| Compound | Space group | System | Theory | Remark | Result | lab value |
|---|---|---|---|---|---|---|
| LaMoO4 | C2/c, no. 15 | - | r²SCAN+U | - | highest magnetic moment on any atom 0.48 Bohr magnetons; net magnetization 0.00 T; energetic preference for ferromagnetism over the lowest-lying alternative ordering -2 meV per magnetic atom | - |
| AgSbSeO2F6 | P2_1/c, no. 14 | - | r2SCAN meta-GGA | - | magnetic moment 0.0 μ_B/atom | - |
| Ga3SiCN3 | Pm, no. 6 | - | r2SCAN meta-GGA | - | cell volume per atom 11 Å3/atom | - |
| Ta18CdGe11(110) surface | C2, no. 5 | - | r2SCAN meta-GGA | - | surface formation energy 1.6 J/m2 | - |
| CaB2C6 | Cmmm, no. 65 | - | r2SCAN meta-GGA | - | calculated band gap 0.0 eV | - |
| L12 Fe3Ga | - | - | r2SCAN meta-GGA | - | cell volume per atom 12 Å3/atom | volume 12.45 Å³/atom (diffraction) |
| cubic spinel ZnGa2O4 | - | - | DD-r²SCANH with spin-orbit coupling | - | calculated band gap 5.6 eV | - |
| Sc2GeP(010) surface | Cmcm, no. 63 | - | the study of adsorption in HSE06+D4 (starting from r²SCAN's structures) | - | energy change on oxygen adsorption using the HSE06 hybrid functional with Grimme's D4 dispersion -1.48 eV; energy change on sulfur adsorption using the HSE06 hybrid functional with Grimme's D4 dispersion -2.08 eV; difference in adsorption energies ΔE_ads(O) − ΔE_ads(S) from D4-corrected HSE06 0.60 eV | - |
| CrTi7(CO3)16(1-10) surface | P-1, no. 2 | - | r2SCAN meta-GGA | may be polar | surface formation energy 0.8 J/m2 | - |
| Be2Sn2AsP3 | C2, no. 5 | C substitutional on P (CP) | a hydrogen-like model (on r²SCAN's band mass) | a hydrogen-like estimate | acceptor transition level relative to the valence band maximum 0.03 eV; distance of the deepest charge transition level from the closer band edge 0.03 eV | - |
| LaLuO3 | Pnma, no. 62 | - | r²SCAN+U ΔSCF | - | Stokes shift energy of trivalent cerium 0.48 eV | - |
| ZrCl4 | Pca21 | - | r²SCAN+rVV10 | - | cell volume per atom 27 Å3/atom | ZrCl4 (P2/c): volume 27.82 Å³/atom (diffraction) |